Formula & Space group & Method & Remark & Calculated band gap [eV] & experimental value \\
\hline
Lu15GaO16Se8 & No. 8 & r2SCANh & - & 2.5 & - \\
Pb3TeSe2 & No. 164 & vdW-DF3-opt2 & - & 0.5 & - \\
SnSe5 & No. 12 & QSGW & - & 1.0 & - \\
Sb2TeS2 & No. 166 & HSE06 hybrid DFT & - & 1.1 & - \\
Mg16Sn8Ge8AsP31 & No. 1 & r2SCANh & - & 2.3 & - \\
ordered In1.5Ga0.5O3 & No. 148 & G0W0 with spin-orbit coupling & - & 3.3 & - \\
HfGeTe & No. 129 & r2SCAN meta-GGA & - & 0.0 & - \\
RbCOF3 & No. 14 & DD-RSH-CAM with spin-orbit coupling & - & 12.5 & - \\
shandite Ni3Sn2S2 & - & r2SCAN meta-GGA & - & 0.0 & band gap = 0 eV (metallic, no gap) \\
SrEr2O4 & No. 62 & HSE06 hybrid DFT & 4f levels left out & 5.3 & - \\
Sr2Bi2O2S3 & No. 12 & r2SCAN meta-GGA & - & 1.8 & - \\
Sc3TlB & No. 221 & GGA-PBEsol & - & 0.0 & - \\
Ba3WN4 & No. 61 & HSE06 hybrid DFT & - & 2.9 & - \\
TaTeS & No. 164 & r2SCAN+D4 & - & 0.0 & - \\
LiCl & P63mc & HSE06 hybrid DFT & - & 7.4 & LiCl (NaCl structure, Fm-3m): band gap = 9.4 eV \\
ScNi4Sb2 & No. 136 & r2SCAN meta-GGA & - & 0.0 & - \\